DFT results

HSE06 run on ZnBe15O16 [P-4m2] finished: theoretical E_g = 4.02 eV
r2SCAN run on monoclinic MgAl2Zr7N11 [Cm] finished: middle principal plasma frequency normalised by the highest = 0.99, flat-surface solar absorptance = 62 %, visible light transmittance of a film 200 nm thick = 2 %, R at 555 nm = 19 %, reflectance difference between polarizations at 555 nm = 15 points
r2SCAN+U run on monoclinic Li2FeRhO4 [P2/m] finished: volume = 9.2 Å^3/atom
r2SCAN run on cubic Ta2WRu [Fm-3m] finished: net magnetic moment μ = 0.00 μ_B/atom
r2SCAN+U run on alpha-tin tungstate, (010) surface finished: E_surf = 0.34 J m-2
PBEsol, from the optical spectrum run on tetragonal SrLa2B15H2 [I4/mmm], wavelength: 633, thickness: 10 finished: intraband plasma frequency = 3.84 eV
Meep, on r2SCAN run on ThCr2Si2-type BaRu2As2 [I4/mmm] finished: WGP ER (λ = 365 nm) = 16.8 dB, wire-grid transmission for the passed polarisation at 365 nm = 65 %
r2SCAN run on tetragonal Pr2Fe2O3Te2 [I4/mmm] (remark: 4f moments left out) finished: maximum atomic magnetic moment μ_max = 3.19 Bohr magnetons, spontaneous magnetization = 0.00 T, FM stabilisation energy against the most favourable competing order = -44 meV per magnetic atom
r2SCAN+rVV10 run on ZnMoN2 [P63mc], (0001) surface finished: E_surf = 2.50 J m-2
r2SCAN run on orthorhombic zinc silicon nitride [Pna2_1], temperature: 300, grain: 20 finished: r2SCAN-BTE phonon thermal conductivity at 300 K, maximised over all directions = 59.89 W m-1 K-1, average lattice thermal conductivity κ_L at 300 K without isotope scattering (Boltzmann transport equation, r2SCAN) = 57.35 W m-1 K-1, four-phonon scattering rate of heat-carrying phonons normalized to their total rate at 300 K (Boltzmann equation, r2SCAN functional) = 4.0 %, phonon MFP at 50% of cumulative κ_L at 300 K from the Boltzmann transport equation with r2SCAN = 744.4 nm, a-axis lattice thermal conductivity at 300 K (r2SCAN, phonon BTE) = 51.22 W m-1 K-1, component of the lattice thermal conductivity tensor along b at 300 K (DFT-r2SCAN, BTE) = 55.26 W m-1 K-1
r2SCAN run on Cs5TlSc2(BO3)4 [P-3m1] finished: mass density = 5.19 g cm⁻³, signed distance to the hull of all other phases (positive above) = 87 meV atom⁻¹, cohesive energy = 5.50 eV atom⁻¹
r2SCAN run on normal spinel magnesium aluminate, temperature: 300 finished: r2SCAN-BTE phonon thermal conductivity at 300 K, maximised over all directions = 35.69 W m-1 K-1, average lattice thermal conductivity κ_L at 300 K without isotope scattering (Boltzmann transport equation, r2SCAN) = 36.25 W m-1 K-1, four-phonon scattering rate of heat-carrying phonons normalized to their total rate at 300 K (Boltzmann equation, r2SCAN functional) = 2.6 %, phonon MFP at 50% of cumulative κ_L at 300 K from the Boltzmann transport equation with r2SCAN = 87.5 nm, a-axis lattice thermal conductivity at 300 K (r2SCAN, phonon BTE) = 35.69 W m-1 K-1, component of the lattice thermal conductivity tensor along b at 300 K (DFT-r2SCAN, BTE) = 35.69 W m-1 K-1; vs experiment: thermal conductivity = 14.6 W/(m K) (spinel, 298 K)
HSE06 run on skippenite (Bi2TeSe2) finished: theoretical direct band gap = 1.19 eV; vs experiment: Bi2TeSe2 (alloy, R-3m): band gap = 0.25 eV (ARPES at 10-80 K)
r2SCAN run on rhombohedral Sc20Zr7N26 [R-3m] finished: bulk modulus = 216 GPa
linear response in r2SCAN run on orthorhombic Sc2InSe4 [Cmcm] finished: electron-phonon coupling constant = 0.38
r2SCAN run on triclinic ordered Ga1.5Al1.5O4 [P-1], (10-1) surface finished: E_surf = 0.91 J m-2